Calculated properties

Task: estimate the r²SCAN+rVV10 result for VF2Cl2 (P2/c) (at 4.5 GPa).
Answer: largest local magnetic moment (spin contribution) 0.906 μB

Task: estimate the WC result for FeSbV (P6₃/mmc, No. 194) (uniaxial [11̄00] strain of +1.5%) (remark: doubtful).
Answer: largest local magnetic moment (spin contribution) 0.000 μB and spin polarization near E_F 13.39 %

Task: estimate the DFT-LDA result for CdCoSe₄Sn (I4̄, No. 82) (remark: not the ground state).
Answer: largest local magnetic moment (spin contribution) 2.101 μB

Task: estimate the LDA+U result for Cl₈CuPdSr₂ (Fmmm, No. 69) (remark: not the ground state).
Answer: largest local magnetic moment (spin contribution) 0.536 μB

Q: What does r²SCAN0 give for CsF₆Os (R3̄, No. 148)?
A: The largest local magnetic moment (spin contribution) is 2.397 μB.

Task: estimate the HSE12 result for rhombohedral FeLaO₃ (R3̄c, No. 167).
Answer: largest local magnetic moment (spin contribution) 4.239 μB
In the lab, FeLaO3 (Pnma) shows an ordered moment of 4 μB (for Fe, 290 K, neutron powder diffraction).

Q: What does HSE06 hybrid DFT give for FeGeK₂Te₄ (I4̄2m, No. 121) (under uniaxial strain of +1% in the [001] direction, other dimensions fixed)?
A: The largest local magnetic moment (spin contribution) is 3.589 μB, the energy difference ΔE with respect to the unstrained lattice is 0.136 meV/atom and the σ (uniaxial, tension positive) is 0.670 GPa.

Q: What does optB88-vdW give for wolframite NiO₄W (under biaxial strain of +1.5% in the (010) plane, other dimensions fixed) (remark: not the ground state)?
A: The largest local magnetic moment (spin contribution) is 1.573 μB.
Experimentally, unstrained NiO4W (P2/c) has an ordered moment of 2.25 μB (single crystal, for Ni, single-crystal neutron diffraction).

Task: estimate the DD-r²SCANH result for F₆MnTi (P1̄, No. 2).
Answer: largest local magnetic moment (spin contribution) 4.674 μB

Q: What does GGA-PBEsol give for stannite-type CuInMn₂Se₄ ((001) biaxial strain, ε = -2.25%)?
A: The largest local magnetic moment (spin contribution) is 3.970 μB, the energy difference ΔE with respect to the unstrained lattice is 3.736 meV/atom and the average of the two in-plane principal stresses (tension taken as positive) is -1.136 GPa.

Task: estimate the HSE06 hybrid DFT result for HgMn3SeTe3 (P3m1) (on the lattice of HgZn3SeTe3).
Answer: largest local magnetic moment (spin contribution) 4.614 μB

Q: What does revTPSS give for SrVF6 (R-3m) (+1% biaxial strain in the (11-20) plane)?
A: The largest local magnetic moment (spin contribution) is 0.921 μB.